Compound; Space group; Case; measured; Functional; Remark; Result
PbBr2; P3m1; sheet, 4 layers; -; LDA; doubtful; CBM depth below vacuum 4.66 eV
Si3AsP2; -; two-dimensional (2D) nanosheet; -; PET-OMAD-S (machine-learned potential); -; mixing energy relative to isostructural SiP and SiAs sheets 3.728 meV per atom
3R-NbSe2; -; two-dimensional (2D) nanosheet, thickness of 3 layers; -; PBE+D3(BJ); -; cleavage energy Ecl 0.63 J m⁻²
vacancy-ordered double perovskite Rb2WCl6; Fm-3m, no. 225; (111) slab, 5.7 Å thin film; -; PBEsol; -; electronic DOS in a window of about ±0.2 eV centered on the Fermi energy 1.293 states/eV per atom
Ti2PBr; P-6m2; -; -; PBE; -; "Voigt–Reuss–Hill shear modulus 60.62 GPa; VRH Young's modulus 148.8 GPa; elastic tensor component C11 153.7 GPa; elastic tensor component C12 62.31 GPa; elastic tensor component C13 51.93 GPa; elastic tensor component C33 178.6 GPa"
monoclinic Ni5Ag2; C2/m, no. 12; -; -; PBE; -; magnetic moment per atom 0.39 μ_B/atom
FeCrO4; -; two-dimensional (2D) nanosheet; -; PBEsol; -; "cell length a 2.818 angstrom; lattice parameter b 4.925 angstrom; average nearest-neighbor distance 1.881 angstrom; thickness t measured between outermost atomic centres 1.898 angstrom; average distance d_avg from Fe to the 6 nearest atoms 1.882 angstrom"
tetragonal Y5Ir3; P4/ncc, no. 130; Sc-on-Y substitution (10-fold site), 1/20 substitution; -; r2SCAN; -; substitution energy -0.30 eV
cubic ordered Mg0.75Zn0.25Te; P-43m, no. 215; Cl-on-Te substitution, 1/16 substitution; -; SevenNet-l3i5+D3(BJ) (machine-learned potential); -; substitution energy -1.02 eV
CoFe; C2/m; (100) surface, 4.2 Å film; -; MEAM (force field); -; γ_surf 2.45 J m⁻²
InAlSb2; R3m; (11-20) surface, 4.5 Å film; -; revTPSS; -; computed band gap 1.30 eV
alpha-cristobalite SiO2; P43212; (001) surface, 7.0 Å film; bulk SiO2 (P42/mnm): optical gap = 8.75 eV (single crystal, 290 K, optical absorption threshold); HSE06@PBE; -; computed Eg (direct) 5.550 eV
TaNbV2Se10; Cm; -; -; PBE; doubtful: the gap is so narrow that the bands may be inverted; conduction-band effective mass 1.60 m₀
monoclinic Sn3S4Se2; C2/m, no. 12; -; -; SevenNet-0+D3(BJ) (machine-learned potential); -; bulk modulus K 27 GPa
orthorhombic K2NaAlAs2; Ibam, no. 72; (010) slab, 22.7 Å thin film; -; LDA; -; computed band gap 0.76 eV
triclinic InGa2As3; P1, no. 1; neutral Ga self-interstitial, 24-site supercell, all Δμ = 0 relative to the elemental phases; -; r2SCAN; doubtful; defect formation energy 2.94 eV